{"formula": "Ru2SrGe2", "sg": "P4/nmm", "xc": "r²SCAN", "cell volume per atom [Å³/atom]": 18.8}
{"formula": "open-framework elemental silicon (Si24)", "xc": "LAK", "heat of formation [eV per atom]": 0.12}
{"formula": "BiC6F3", "sg": "P-1", "xc": "r²SCAN+rVV10", "heat of formation [eV per atom]": -1.03}
{"formula": "Cr2Na3O4F", "sg": "R3m", "xc": "GGA-PBE", "net magnetic moment μ [μB/atom]": 0.00}
{"formula": "NaCs3Br2", "sg": "P-3m1", "xc": "r²SCAN+rVV10", "density [g/cm^3]": 2.83, "energy above the lowest-energy combination of other phases [meV/atom]": 77, "crystal binding energy relative to isolated atoms [eV per atom]": 2.37, "electronic density of states at the Fermi level N(E_F) [per eV per atom]": 0.21}
{"formula": "Mn3CN", "sg": "Cmcm", "xc": "r²SCAN", "net magnetic moment μ [μB/atom]": 0.00}
{"formula": "PbGeF8", "sg": "P42/m", "xc": "r²SCAN", "heat of formation [eV per atom]": -2.28}
{"formula": "FeNaAs2O7", "sg": "C2", "xc": "r²SCAN+U", "largest local moment [Bohr magnetons]": 4.05, "magnetisation μ_0M [T]": 0.00, "energy by which FM order is favored over the best competing order [meV per magnetic atom]": -18}
{"formula": "Ba2AgAuSb2", "sg": "P-6m2", "xc": "GGA-PBE", "theoretical band gap [eV]": 0.00}
{"formula": "NbMnBr6", "sg": "R3", "case": "double counting: following, kelvin: 600", "xc": "PBEsol+DMFT at 600 K", "magnetic-ion contribution to the states at the poorer edge of that gap [%]": 0.0}
{"formula": "CrVO5C", "sg": "P-1", "xc": "r²SCAN", "heat of formation [eV per atom]": -2.10}
{"formula": "BiCs2Cl6", "sg": "Fm-3m", "xc": "r²SCAN+U", "density [g/cm^3]": 3.87, "energy above the lowest-energy combination of other phases [meV/atom]": 17, "electronic density of states at the Fermi level N(E_F) [per eV per atom]": 0.56}
{"formula": "ScTl2RbF6", "sg": "Fm-3m", "xc": "G0W0 with spin-orbit coupling", "theoretical band gap [eV]": 7.38}
{"formula": "BeBCN3", "sg": "P1", "xc": "r²SCAN", "heat of formation [eV per atom]": -0.87}
{"formula": "GaInAg2S4", "sg": "I-4", "xc": "HSE", "theoretical band gap [eV]": 1.86}
{"formula": "UCaF6", "sg": "P-6", "xc": "r²SCAN", "net magnetic moment μ [μB/atom]": 0.00}
{"formula": "Li9Fe2Pd9", "sg": "P4mm", "xc": "r²SCAN", "remark": "the magnetic order is undecided", "largest local moment [Bohr magnetons]": 3.21, "magnetisation μ_0M [T]": 0.30, "absolute value of the spin polarization at E_F [%]": 38, "energy by which FM order is favored over the best competing order [meV per magnetic atom]": 1}
{"formula": "CaHg(SeO3)2", "sg": "P21/c", "xc": "r²SCAN", "cell volume per atom [Å³/atom]": 16.0}
{"formula": "TaCu2LiSe4", "sg": "I-42m", "xc": "r²SCAN+rVV10", "exfoliation energy normalised by in-plane area [meV/Å²]": 17.8}
{"formula": "Be4IrZr", "sg": "F-43m", "xc": "r²SCAN", "net magnetic moment μ [μB/atom]": 0.00}
{"formula": "L12 Co3Ta", "sg": "Pm-3m", "xc": "GGA-PBE", "cell volume per atom [Å³/atom]": 12.0, "experiment": "volume = 12.36 Å³/atom (diffraction)"}
{"formula": "AuRbSe2", "sg": "Pmmm", "xc": "HSEsol", "theoretical band gap [eV]": 0.52}
{"formula": "GeH4", "sg": "P21/c", "xc": "r²SCAN+D4", "net magnetic moment μ [μB/atom]": 0.00}
{"formula": "ThCa2I6", "sg": "P-3m1", "xc": "r²SCAN+rVV10", "cell volume per atom [Å³/atom]": 38.5}
{"formula": "RhMoNb2", "sg": "P42/mmc", "xc": "GGA-PBE", "density [g/cm^3]": 9.63, "energy above the lowest-energy combination of other phases [meV/atom]": 76, "crystal binding energy relative to isolated atoms [eV per atom]": 6.68, "electronic density of states at the Fermi level N(E_F) [per eV per atom]": 1.31}
{"formula": "GaAgRb2Br6", "sg": "I4/m", "xc": "r²SCAN+rVV10", "cell volume per atom [Å³/atom]": 29.8}
{"formula": "Mn11SiO24", "sg": "Pmmm", "xc": "r²SCAN+U", "largest local moment [Bohr magnetons]": 2.53, "magnetisation μ_0M [T]": 0.11, "energy by which FM order is favored over the best competing order [meV per magnetic atom]": -29}
{"formula": "NiCu2O3", "sg": "C2/m", "xc": "r²SCAN", "density [g/cm^3]": 6.72, "crystal binding energy relative to isolated atoms [eV per atom]": 4.33}
{"formula": "LiIrZn2", "sg": "Fm-3m", "xc": "r²SCAN", "cell volume per atom [Å³/atom]": 13.3}
{"formula": "CsCr3As3", "sg": "P21/m", "case": "no spin", "xc": "r²SCAN+rVV10", "heat of formation [eV per atom]": -0.19}
{"formula": "BaPbV2O6", "sg": "Pmm2", "xc": "r²SCAN+U", "bulk modulus [GPa]": 64}
{"formula": "AuCuRb2Se2", "sg": "P2/m", "xc": "r²SCAN", "net magnetic moment μ [μB/atom]": 0.00}